DFT results

formula, symmetry, case, method, remark, result, experimental value
CsCl-type MgY, -, "La dopant on an Y site, 1 in 16", r²SCAN, -, density of states within about 0.4 eV of the Fermi energy 0.959 states/eV per atom, -
Mg3ZnN, #166, "neutral interstitial C atom, 40-atom cell", LDA, -, density of states within about 0.4 eV of the Fermi energy 0.312 states/eV per atom, -
TiSi2-type TiGe2, -, "Ta dopant on a Ti site, 8.33% Ta", PBEsol, -, density of states within about 0.4 eV of the Fermi energy 0.362 states/eV per atom, -
ordered Ge0.25Si0.75, #166, -, GFN1-xTB (tight binding), -, density of states within about 0.4 eV of the Fermi energy 0.717 states/eV per atom, -
CoB, #62, -, PBEsol, -, density of states within about 0.4 eV of the Fermi energy 0.305 states/eV per atom, -
Fe7Ru, #187, "neutral Fe vacancy (site 3 of 3), 24-atom cell", r2SCAN+rVV10, "doubtful: the cells may be in different spin or electronic states, so their differences needn't come from the stated change", density of states within about 0.4 eV of the Fermi energy 1.027 states/eV per atom, -
ScGaAl2P4, #123, "neutral Ga-on-Sc antisite, under +3% of biaxial strain in the (001) plane, 32-atom cell", r²SCAN, -, density of states within about 0.4 eV of the Fermi energy 0.265 states/eV per atom, -
Ni3RuSi8, Pm-3m, -, PBE+rVV10L, -, density of states within about 0.4 eV of the Fermi energy 0.218 states/eV per atom, -
CrN, #139, -, PBE, -, density of states within about 0.4 eV of the Fermi energy 0.541 states/eV per atom; largest single-site spin moment (m_max) 2.049 μB, "CrN (orthorhombic antiferromagnetic, Pnma): ordered moment 2.36 μB (for Cr, neutron diffraction)"
Cu3Zn, P-6m2, -, PBEsol, -, density of states within about 0.4 eV of the Fermi energy 0.293 states/eV per atom, -
TiWAl6, #12, -, BLYP, -, density of states within about 0.4 eV of the Fermi energy 0.299 states/eV per atom, -
ordered Hf0.5Ti0.5Si, #11, "Sc dopant on a Hf site, under -0.8% of biaxial strain in the (001) plane (on the ordered crystal's own axes), 25% Sc", PBEsol, -, density of states within about 0.4 eV of the Fermi energy 0.399 states/eV per atom, -
KLaNb2O6, #123, -, PBEsol, -, density of states within about 0.4 eV of the Fermi energy 0.297 states/eV per atom, -
TaWSe2Te2, #156, -, LDA, -, density of states within about 0.4 eV of the Fermi energy 0.427 states/eV per atom, -
NbSiAs, P4/nmm, "Bi substituting for As, 1 in 8", r²SCAN, -, density of states within about 0.4 eV of the Fermi energy 0.232 states/eV per atom, -
NbMoSe4, #187, "Sb dopant on a Se site (next to 3 Nb), 1 in 16", PBE+D3(BJ), -, density of states within about 0.4 eV of the Fermi energy 0.381 states/eV per atom, -
NbMoN2, #44, -, RPBE, -, density of states within about 0.4 eV of the Fermi energy 0.404 states/eV per atom, -
Si4GeC3, P-43m, "neutral Si-on-Ge antisite, 32-atom cell", PBE+D3(BJ), -, density of states within about 0.4 eV of the Fermi energy 0.100 states/eV per atom, -
Hf2Au, I4/mmm, under -0.75% of biaxial strain in the (001) plane, r²SCAN, -, density of states within about 0.4 eV of the Fermi energy 0.409 states/eV per atom, -
NbWTi2O8, Cm, -, r²SCAN, -, density of states within about 0.4 eV of the Fermi energy 0.149 states/eV per atom, -
Ga3N2As, #156, "O dopant on a N site (site 1 of 2), 1 in 8", r²SCAN, -, density of states within about 0.4 eV of the Fermi energy 0.138 states/eV per atom, -
perovskite Sc3AlN, -, -, PBEsol, -, density of states within about 0.4 eV of the Fermi energy 0.429 states/eV per atom, -
VTiMo2N4, #164, "O dopant on a N site (next to 3 Mo and 3 V), 25% O", r²SCAN, -, density of states within about 0.4 eV of the Fermi energy 0.542 states/eV per atom, -
Ru2Br3I3, Amm2, -, PBE+D3(BJ), -, density of states within about 0.4 eV of the Fermi energy 0.648 states/eV per atom, -